DFT results

compound	space group	case	method	remark	result	experimental value
HfOS2Zn	Cc	-	vdW-DF3-opt2	-	hole effective mass (harmonic mean over directions) 0.554 m_e	-
HfWZn4	F-43m	-	HSE03	-	density of states within about 0.2 eV of the Fermi energy 0.388 states/eV per atom	-
ordered Sc0.5In0.5N	P-4m2	uniaxial [001] strain of -0.75%	HSE	-	calculated Eg^dir 2.944 eV	-
K5PS	P4/mmm	-	HSE	-	V/N 32.5 Å^3/atom	-
InGa3P2Sb2	Amm2	-	HSE	-	effective mass of electrons 0.06 m_e	-
wurtsalt N2ZnZr	-	biaxial ε∥ = +1.5%, (0001) plane	LDA	-	elastic strain energy 7.366 meV/atom; half-trace of the in-plane stress tensor (compression negative) 6.503 GPa	-
O4ScTa	Cmc21	-	HSE	-	calculated Eg^dir 5.143 eV	-
CdHgSe6Zn4	P3m1	-	TPSS	doubtful: it includes the strain energy of another functional's geometry	formation enthalpy -0.55 eV atom⁻¹	-
Ca2LaO6Ta	C2/m	-	r²SCAN	-	V/N 14.3 Å^3/atom	-
AlCdSbSe	R3m	-	r²SCAN	-	formation enthalpy -0.55 eV atom⁻¹	-
Br2CdCl2K2	C2/m	biaxial ε∥ = -2.25%, (001) plane	LDA	-	V/N 27.4 Å^3/atom	-
ordered In0.75Al0.25N	Pm	-	CHGNet 0.3.0 (machine-learned potential)	-	V/N 14.5 Å^3/atom	-
Cu2O2PbSe2Sr	P3m1	-	HSEsol+SOC	-	calculated electronic band gap 0.00 eV	-
CuPt2Zn	I4/mmm	-	r²SCAN	-	phonon-limited basal-plane resistivity at room temperature 4.042 μΩ·cm; c-axis electron-phonon resistivity at room temperature 3.319 μΩ·cm; e-ph coupling constant 0.176; electron mean free path (EMFP) at room temperature 25.61 nm	-
Al4LiY	P-3m1	-	r²SCAN	-	formation enthalpy -0.32 eV atom⁻¹	-
AlBN2	Cm	biaxial ε∥ = -1.5%, (001) plane	HSE	-	calculated Eg^dir 4.818 eV	-
Cu2CdSiTe2S2	Fmm2	-	LDA	-	calculated electronic band gap 0.21 eV	-
Ag2Br4I2Te	I4/m	-	MACE-MPA-0 (machine-learned potential)	-	V/N 38.1 Å^3/atom	-
Al4As2PSb	P-42m	-	r²SCAN	-	lowest zone-center optical phonon frequency (negative if imaginary) 92.93 cm^-1; lattice thermal conductivity (κxx + κyy + κzz)/3 at room temperature 46.78 W/m·K; κph(300 K) perpendicular to the c axis 45.74 W/m·K; lattice thermal conductivity parallel to c (300 K) 48.88 W/m·K; average lattice thermal conductivity of the isotopically pure crystal at room temperature 47.98 W/m·K	-
Pd7V	I4/mmm	ε = +2% along [110], all other strain components zero	GGA-PBEsol	-	lowest zone-center optical phonon frequency (negative if imaginary) 92.84 cm^-1	-
AuC4CsN4Rb2	Cc	-	vdW-DF-C09	doubtful: the cell isn't fully relaxed	calculated electronic band gap 4.21 eV	-
CaSnSe2	R-3m	-	r²SCAN	-	V/N 27.2 Å^3/atom	-
AsGa3InP3	R3m	biaxial ε∥ = -1%, (0001) plane	r²SCAN	-	lowest zone-center optical phonon frequency (negative if imaginary) 45.40 cm^-1	-
C2F6O3	P-1	-	PET-OMat-S+D3(BJ) (machine-learned potential)	-	V/N 13.1 Å^3/atom	volume 12.73 Å³/atom (diffraction)